DFT results

Within revM06, BiGaO3 (No. 8) (+1% biaxial strain in the (001) plane) is found to have a calculated band gap of 5.29 eV.

Ba2Pb3SnS6 (C2) was studied in HSE06 hybrid DFT, where its density ρ equals 5.811 g/cc, its average nearest-neighbour interatomic distance equals 2.874 Å, its lattice parameter a equals 7.563 Å, its cell parameter along the b axis equals 12.91 Å, its lattice constant c equals 7.467 Å and its interaxial angle β in the conventional cell equals 108.8 degrees.

Cl5CsMg2 (No. 5) was studied in DFT (PBEsol), where its electron effective mass m* equals 0.44 m₀.

BaBi2S4 (No. 166) was studied in r2SCAN+rVV10+SOC, where its electron effective mass m* equals 0.32 m₀.

As2AuIn3Te2 (No. 115) was studied in r2SCAN+SOC, where its atomic volume equals 30.8 Å^3/atom.

Al3Hf2Ti2 (No. 191) was studied in HSE06 hybrid DFT, where its stiffness matrix element C33 equals 226.5 GPa, its stiffness matrix element C44 equals 103.2 GPa, its Voigt-Reuss-Hill Poisson ratio ν_VRH equals 0.185, its longitudinal sound velocity vl (polycrystalline) equals 5.947 km/s, its speed of sound (shear waves, polycrystal) equals 3.697 km/s and its Debye temperature from elastic wave velocities equals 466.0 K.

Within HSEsol, Pb2S2SnTe (No. 156) is found to have a calculated band gap of 0.55 eV.

RuTi3CN (Amm2) was studied in PET-MAD-S 1.6 (machine-learned potential) (remark: without LO-TO splitting), where its highest phonon wavenumber at q = 0 (without LO–TO splitting) equals 721 cm⁻¹.

Within DFT-LDA, CuHfSc2 (No. 123) (+0.5% uniaxial strain along [001]) is found to have an atomic volume of 18.6 Å^3/atom.

C4HfMoSi2 (No. 156) was studied in r2SCAN meta-GGA, where its atomic volume equals 12.3 Å^3/atom.

Within DFT (PBEsol), ordered CuTa0.25Nb0.75O3 (No. 5) (remark: doubtful) is found to have a total (electronic + ionic) dielectric constant of 17.1.

HfMoTaW (No. 216) (on the lattice of TaNbWMo) was studied in r2SCAN meta-GGA, where its average nearest-neighbour interatomic distance equals 2.791 Å and its average distance from the Hf site to its 8 nearest neighbors equals 2.791 Å.

YGa3N4 (I-42m) (on the lattice of InGa3N4) was studied in r2SCAN meta-GGA, where its total (electronic + ionic) dielectric constant equals 11.0.

Within DD-RSH-CAM, 3R-AlCuO2 (+1.6% uniaxial strain along [11-20]) is found to have a calculated direct band gap of 5.312 eV.

Within LAK, Au2SnTi (No. 123) is found to have a formation enthalpy of -0.10 eV/atom.

B8CaNb2Zr (No. 71) was studied in r2SCAN meta-GGA, where its atomic volume equals 10.0 Å^3/atom.

Within r2SCAN meta-GGA, AgSiSr (No. 119) is found to have a c-axis resistivity scaling figure of merit (ρ0λ) of 24.52 10⁻¹⁶ Ω m².

ordered InP0.5As0.5 (No. 166) was studied in GFN1-xTB (tight binding), where its minimum optical phonon frequency ω_min at the Γ point (imaginary modes negative) equals 23.91 cm⁻¹.

Within PET-MAD-S 1.6 (machine-learned potential), F6IrK2Na (No. 225) is found to have a formation enthalpy of -2.55 eV/atom.

zinc-blende InP (No. 216) was studied in r2SCAN meta-GGA, where its atomic volume equals 25.7 Å^3/atom. In the lab, InP (F-43m) shows a volume of 25.41 Å³/atom (diffraction).

powellite (CaMoO4) was studied in HSE06 hybrid DFT (remark: without LO-TO splitting), where its highest phonon wavenumber at q = 0 (without LO–TO splitting) equals 927 cm⁻¹. Experiment gives it a highest zone-centre phonon of 879 cm⁻¹ (spontaneous Raman).

Within r2SCAN meta-GGA, CuO3Y (No. 167) is found to have an atomic volume of 10.6 Å^3/atom.

ordered Sb0.5As0.5Bi3 (No. 160) was studied in BLYP+D3(BJ)+SOC, where its minimum optical phonon frequency ω_min at the Γ point (imaginary modes negative) equals 23.91 cm⁻¹.

BeHg4S3Te2 (No. 160) was studied in DFT (PBEsol), where its minimum optical phonon frequency ω_min at the Γ point (imaginary modes negative) equals 13.14 cm⁻¹.